## Ca3WO6 (C2/m, No. 12)
HSE06 results
calculated band gap: 4.61 eV
expt.: Ca3WO6 (P21/c): band gap = 3.6 eV (powder, diffuse reflectance)

## Mn3Fe2Sb(PO4)6 (P1, No. 1)
r²SCAN+U results
mean Bader charge (Mn): 1.98 e
mean Bader charge (Fe): 1.57 e
mean Bader charge (Sb): 3.26 e
mean Bader charge (P): 3.90 e
mean Bader charge (O): -1.49 e

## Rb2LaScSe4 (P2/m)
HSE06 results
calculated band gap: 2.52 eV

## SrY2Mg (P4mm, No. 99)
r2SCAN results
density: 3.42 g/cm³

## Ti3Se (P42/n, No. 86)
r2SCAN results
magnetic moment: 0.00 μB/atom

## NiScIO6 (P-31c)
HSE06 results
calculated band gap: 3.84 eV

## NiAg3Al6 (Pnnm, No. 58)
r2SCAN results
absorption of a small sphere in water (400 to 700 nm): 10 μm²/μm³
absorption of a small sphere in water (700 to 1350 nm): 3.8 μm²/μm³

## VO2 (C2/c)
r²SCAN+U results
hole mass (at 3° from [10−1]): 3.0 m_e
hole mass (along b): 5.8 m_e
hole mass (at 24° from [101]): 8.3 m_e